KAuSe2 (P4/mbm) by PET-OMat-S (machine-learned potential) → lowest optical phonon frequency at Γ (imaginary shown as negative) 14.38 cm⁻¹, κl,avg (300 K) 1.980 W/mK, phonon thermal conductivity κph in the plane normal to c at 300 K 0.392 W/mK, lattice contribution to the c-axis thermal conductivity at 300 K 5.157 W/mK, average κL at 300 K (isotopically pure) 1.997 W/mK
LuAgSSe (R-3m), under biaxial strain of -1.5% in the (11-20) plane by r²SCAN+D3(BJ) → strain energy per atom 2.050 meV atom⁻¹, average in-plane normal stress (+ tensile, − compressive) -0.998 GPa
Ba3Mg2ZnCu6 (C2/m) by hybrid DFT (HSE06) → DOS within ~0.4 eV of EF 0.436 states/eV per atom
Sc2S3 (R-3c) by DD-r²SCANH → calculated energy gap 2.8 eV [measured: Sc2S3 (Fddd): optical gap = 2.53 eV (at an unstated temperature, by diffuse reflectance, on a powder)]
TaNb2Co6Ga3 (Immm) by DFT (PBEsol) → net magnetization 0.5 Bohr magnetons per atom
Si3N2O3 (Cmcm) by hybrid DFT (HSE06) (remark: doubtful: it relaxed to a cell whose proportions differ from the given one's by over 8%) → calculated energy gap 4.8 eV
NiGe (P6/mmm) by DFT (PBEsol) → DOS within ~0.2 eV of EF 0.635 states/eV per atom, free-carrier plasma energy averaged over all directions 4.972 eV, intraband plasma energy for polarisation parallel to the basal plane 3.945 eV, c-axis Drude plasma frequency 6.561 eV, mean ρ0 × λ over crystal directions 10.28 10⁻¹⁶ Ω m², ρ0λ within the basal plane 13.91 10⁻¹⁶ Ω m²
AgSb3S6 (C2/m) by DFT (LDA) (remark: without LO-TO splitting) → highest optical phonon frequency at Γ 315 cm⁻¹
WCrMo (Fmm2) by HSEsol+SOC → DOS within ~0.4 eV of EF 0.426 states/eV per atom, WCr2–WMo2 mixing energy (I4/mmm endmembers as reference) 33.58 meV atom⁻¹
Ca2Pd (I4/mcm) by hybrid DFT (HSE06) → DOS within ~0.2 eV of EF 0.440 states/eV per atom
Ga3NSb2 (I-4m2) by hybrid DFT (HSE06) → DOS within ~0.2 eV of EF 0.136 states/eV per atom
ordered In0.2Ga0.8P (R3m) by SOGGA → hole effective mass (harmonic mean over directions) 0.261 m_e
AuAg (Pmma) by HSE12 → DOS within ~0.4 eV of EF 0.201 states/eV per atom
WTlOBr4 (C2/m), +1.6% biaxial strain in the (100) plane by rVV10 → lowest optical phonon frequency at Γ (imaginary shown as negative) -56.03 cm⁻¹
TiMo2SiC4 (P3m1) by DFT (r2SCAN) → formation enthalpy 0.0 eV/atom
PdNi2Sn4 (R-3m), at 4 GPa by DFT (PBEsol) → mean atomic volume 18 Å³ per atom
Ag5Sn (R32), under biaxial strain of +3.6% in the (10-10) plane by vdW-DF-cx → calculated energy gap 0.0 eV
ordered Hg0.25Mg0.75S (R3m) by r²SCAN+SOC → formation enthalpy -1.3 eV/atom
YScIn2N4 (P4mm), ε_[001] = -1%, uniaxial by hybrid DFT (HSE06) → calculated energy gap 1.6 eV
AlB2-type YB2 (P6/mmm) by PET-OMAD-S (machine-learned potential) → formation enthalpy -0.6 eV/atom
MoPt3Al2 (P4/mmm) by DFT (LDA) → mean atomic volume 14 Å³ per atom
Sc2GaAlN4 (C2/m), at 8 GPa by DFT (r2SCAN) → length of lattice vector a 9.932 Å, lattice parameter b 3.047 Å, cell length c 5.278 Å, ρ 5.128 g cm⁻³, average distance from each atom to its closest neighbor 2.104 Å, smallest first-neighbour distance of gallium 2.121 Å
Ba2SiS4 (P21/m), in the Sr2SiS4 lattice by DFT (r2SCAN) (remark: without LO-TO splitting) → highest optical phonon frequency at Γ 557 cm⁻¹
ordered SiTe0.5S1.5 (C2) by GLLB-SC → electron effective mass 0.52 m_e